When Zr3Nb2Ge3 in P4bm, tetragonal is calculated with r²SCAN, the mean atomic volume is 18.6 Å3/atom.
When ScTa2Mo2Co10Zn5 in I4/mmm is calculated with r²SCAN, the mean atomic volume is 12.8 Å3/atom.
When ThCl4 in P21/c (no spin) is calculated with r2SCAN+U+rVV10, the mean atomic volume is 28.2 Å3/atom. Experiment gives ThCl4 (I41/amd) a volume of 26.88 Å³/atom (diffraction).
We ran r²SCAN on Cr3Ni3Pd in I4/mmm, tetragonal and found that its mean atomic volume is 12.3 Å3/atom.
We ran r2SCAN+U on BaCu2Ni2F12 in Pn-3 and found that its mean atomic volume is 13.8 Å3/atom.
When CoRhPt in I4mm is calculated with r²SCAN, the mean atomic volume is 13.6 Å3/atom.
When ScZrTa3Os5 in R3m, rhombohedral is calculated with r²SCAN, the mean atomic volume is 16.2 Å3/atom.
We ran r2SCAN+rVV10 on ZnIn2P2Te in Imm2, orthorhombic and found that its mean atomic volume is 26.2 Å3/atom.
When Re2C in P6_3/mmc, hexagonal is calculated with r²SCAN, the mean atomic volume is 11.5 Å3/atom.
We ran r²SCAN on TaOs8C in Cmcm, orthorhombic and found that its mean atomic volume is 13.7 Å3/atom.
When CsNi3S4 in P6/mmm, hexagonal is calculated with r²SCAN, the mean atomic volume is 23.4 Å3/atom.
When Ti2VGa in P-6m2, hexagonal is calculated with r²SCAN, the mean atomic volume is 15.7 Å3/atom.
When Cu6Sn in P-3, trigonal is calculated with r²SCAN, the mean atomic volume is 14.6 Å3/atom.
When Mn2Co5Sn in Amm2, orthorhombic is calculated with r²SCAN, the mean atomic volume is 12.6 Å3/atom.
When CoAlO3 in R3c, rhombohedral is calculated with r2SCAN+U, the mean atomic volume is 8.5 Å3/atom.
We ran r2SCAN+U on YMnO2(BO3) in P2_12_12_1, orthorhombic and found that its mean atomic volume is 10.5 Å3/atom.
We ran r2SCAN+U on InAl2TiO6 in R-3, rhombohedral and found that its mean atomic volume is 11.9 Å3/atom.
When Cr3CN2 in Immm, orthorhombic is calculated with r²SCAN, the mean atomic volume is 8.9 Å3/atom.
We ran r²SCAN on V2NiCu in Pm, monoclinic and found that its mean atomic volume is 12.1 Å3/atom.
We ran rev-vdW-DF2 on Sb2Po2Se in R-3m, rhombohedral and found that its mean atomic volume is 32.4 Å3/atom.
When Ca4SnO5 in C2/m is calculated with r²SCAN, the mean atomic volume is 15.1 Å3/atom.
When Li2Ti2VN5 in Cc is calculated with r²SCAN, the mean atomic volume is 10.6 Å3/atom.
We ran HSE06 on TlLa2InO6 in P2_1/c, monoclinic and found that its mean atomic volume is 14.5 Å3/atom.
When Y2Cr2S5 in P2_1/c, monoclinic is calculated with r2SCAN+rVV10, the mean atomic volume is 19.8 Å3/atom.
We ran r2SCAN+U on Mg11Ni2Mn7Ge10O40 in R-3m, rhombohedral and found that its mean atomic volume is 10.4 Å3/atom.
When CuV8O20 in C2, monoclinic is calculated with r²SCAN, the mean atomic volume is 12.7 Å3/atom.
When TiCu3P2 in P2_1/c, monoclinic is calculated with r2SCAN+rVV10, the mean atomic volume is 13.7 Å3/atom.
We ran r2SCAN+rVV10 on In2SnO2 in Pbcm and found that its mean atomic volume is 21.5 Å3/atom.
When Bi2CuInO6 in P1, triclinic is calculated with r2SCAN+rVV10, the mean atomic volume is 13.1 Å3/atom.
When TiNbNi2 in P3m1, trigonal is calculated with r²SCAN, the mean atomic volume is 13.7 Å3/atom.
When BF3 in P2_12_12_1, orthorhombic is calculated with r2SCAN+rVV10, the mean atomic volume is 12.0 Å3/atom. When BF3 (P-1) is measured, the volume is 14.54 Å³/atom (diffraction).
We ran r²SCAN on K3CuSb2 in P2_1, monoclinic (spin-paired calculation) and found that its mean atomic volume is 35.1 Å3/atom.